Computed values

compound  space group  case  theory  remark  result  experiment
Cd2HgZnS4  Amm2  -  GGA-PBEsol  -  hole eff. mass (directional harmonic avg.) 0.236 m_0; G_Hill 19.76 GPa; Young's modulus E in the Hill approximation 53.74 GPa; ν_VRH 0.360; v_L (polycrystal) 4.054 km s⁻¹  -
Zn2Au4YLa5  #107  -  TASK  -  density of electronic states g(E) within roughly 0.4 eV on either side of the Fermi level 0.638 states/eV per atom  -
Zn2CuCd  #123  -  HSE  doubtful  mean Fermi velocity ⟨v_F⟩ 14.38 10⁵ m/s  -
TiCrC2  R3m  on the lattice of TiMoC2  WC  -  density of electronic states g(E) within roughly 0.2 eV on either side of the Fermi level 0.111 states/eV per atom  -
NbBS  R-3m  -  LDA  -  density of electronic states g(E) within roughly 0.2 eV on either side of the Fermi level 0.211 states/eV per atom  -
PdSeO3  P21/m  -  LDA  -  average volume per atom 14 Å³ per atom  volume 15.14 Å³/atom (193 K, diffraction)
Ag2PdI6  #162  -  WC  -  elastic constant C44 6.74 GPa; ν_VRH 0.429; v_L (polycrystal) 2.915 km s⁻¹; transverse acoustic velocity v_T in polycrystalline form 1.024 km s⁻¹; Θ_D (elastic) 110.6 K  -
Pd2SrRaO6  #156  -  GGA-PBEsol  -  bulk modulus K 66 GPa  -
RhZnCu4  F-43m  -  PET-MAD-S 1.6 (machine-learned potential)  -  lowest zone-center optical phonon frequency (negative if imaginary) -37.87 1/cm  -
KGeP  #156  -  LDA  -  Θ_D (elastic) 320.8 K  -
ZnHg2CdTe4  #82  -  GGA-PBEsol  -  elastic constant C44 22.53 GPa; ν_VRH 0.336; v_L (polycrystal) 3.062 km s⁻¹; transverse acoustic velocity v_T in polycrystalline form 1.521 km s⁻¹; Θ_D (elastic) 159.1 K  -
TiScP2  #123  -  GGA-PBEsol  -  average volume per atom 16 Å³ per atom  -
LiRh2In  Fm-3m  -  TM  -  theoretical energy band gap 0.0 eV  -
BiTiS2  #187  using the TiBiSe2 cell parameters  GGA-PBEsol  without LO-TO splitting  top zone-centre optical mode 365 1/cm  -
zirconium disulfide (ZrS2)  #186  using the VS2 cell parameters  TM  -  density of electronic states g(E) within roughly 0.2 eV on either side of the Fermi level 0.286 states/eV per atom  -
Sn2PtBaSi  #107  -  SevenNet-0 (machine-learned potential)  -  bulk modulus K 75 GPa  -
GaInHf4C2  #187  -  GGA-PBEsol  -  resistivity ρ at 300 K 15 μΩ cm  -
BaRuTe  P-6m2  -  PET-OMat-S (machine-learned potential)  without LO-TO splitting  top zone-centre optical mode 206 1/cm  -
GaPt5P  #123  -  r²SCAN  -  density of electronic states g(E) within roughly 0.2 eV on either side of the Fermi level 0.147 states/eV per atom  -
GaIn4AsSb4  #44  under biaxial strain of -2.4% in the (001) plane  HSE  -  theoretical energy band gap 0.2 eV  -
NiCoGe4  #166  -  LDA  -  formation enthalpy -0.1 eV atom⁻¹  -
VSi  #62  -  PET-OMAD-S (machine-learned potential)  -  formation enthalpy -0.5 eV atom⁻¹  -
In2CuCa  #63  external pressure of 0.5 GPa  HSE  -  theoretical energy band gap 0.0 eV  -
ReWTe4  #160  -  r²SCAN  -  theoretical energy band gap 0.0 eV  -
HgMoO4  C2/c  -  r2SCAN+D3(BJ)  -  static k value 12  -
BiNa5F8  #12  using the Ag5BiF8 cell parameters  r²SCAN  -  average nearest-neighbor distance 2.267 Å; average nearest-neighbor distance at the 6-coordinate Na site 2.452 Å  -
Ir4As4TeSe3  #146  -  TPSS  doubtful: it includes the strain energy of another functional's geometry  ΔH_mix relative to IrAsTe (P213) and IrAsSe (P213) 18.68 meV/atom  -
LiZnH3  R-3c  -  HSE  -  transverse acoustic velocity v_T in polycrystalline form 2.672 km s⁻¹; Θ_D (elastic) 414.5 K  -
InNi2Al  #194  -  SevenNet-0 (machine-learned potential)  -  bulk modulus K 115 GPa  -
AuBa  #194  -  HSE  -  bulk modulus K 19 GPa  -
MoTa2CN2  #6  -  r2SCAN+D3(BJ)  -  formation enthalpy -0.8 eV atom⁻¹  -
Pb2CuO2F2  I4/mmm  on the lattice of Ba2CuO2F2  r²SCAN  -  density of electronic states g(E) within roughly 0.2 eV on either side of the Fermi level 0.138 states/eV per atom  -